Computed values

Task: estimate the HSE06 result for triclinic BiCuO8W2 (#1) ((001) biaxial strain, ε = +1%).
Answer: calculated smallest direct gap 2.417 eV
Experiment gives unstrained BiCuO8W2 (P1) a smallest direct gap of 1.91 eV (powder, UV-visible absorption).

Task: estimate the EV93 result for orthorhombic AuNaRbSb (#40).
Answer: calculated smallest direct gap 1.081 eV

Task: estimate the HSE06 result for tetragonal Al4GaP5 (#82) ((001) biaxial strain, ε = +1.6%).
Answer: calculated smallest direct gap 2.978 eV

Task: estimate the PBEsol+D3(BJ) result for AlN (R3m) (+0.8% uniaxial strain along [0001]).
Answer: calculated smallest direct gap 4.367 eV
When AlN (F-43m) is measured, the smallest direct gap is 5.93 eV (film, spectroscopic ellipsometry).

Q: What does HSE06 give for monoclinic Cs2H5Na3 (#12)?
A: The calculated smallest direct gap is 3.937 eV, the G_Hill is 8.41 GPa, the polycrystalline Young's modulus (Hill) is 21.08 GPa, the ν (Hill average) is 0.253, the vL (polycrystal) is 3.062 km/s and the vt (polycrystal) is 1.760 km/s.

Task: estimate the HSE06 result for monoclinic HgMg3Te4 (#6).
Answer: calculated smallest direct gap 1.863 eV

Q: What does LDA (VWN) give for orthorhombic Ca3CdO4 (#47)?
A: The calculated smallest direct gap is 2.574 eV.

Q: What does HSE06 give for Li2PbGeS4 (I-42m) (on the lattice of Li2PbGeSe4)?
A: The calculated smallest direct gap is 3.001 eV.

Task: estimate the HSE06 result for HfZrNiS4 (Cm) (+2% biaxial strain in the (001) plane).
Answer: calculated smallest direct gap 0.978 eV, strain energy per atom 7.147 meV/atom and mean in-plane normal stress in the tension-positive convention 2.885 GPa

Task: estimate the r²SCAN result for Cs2GeP2 (Ibam) (-2.4% biaxial strain in the (100) plane).
Answer: calculated smallest direct gap 1.927 eV

Task: estimate the HSE06 result for monoclinic As3In2Na6P (#8).
Answer: calculated smallest direct gap 1.143 eV

Q: What does HISS give for tetragonal Fr4Na4SeTe3 (#107) (+2% uniaxial strain parallel to [110])?
A: The calculated smallest direct gap is 2.786 eV, the strain energy per atom is 1.116 meV/atom and the uniaxial normal stress (compression negative) is 0.453 GPa.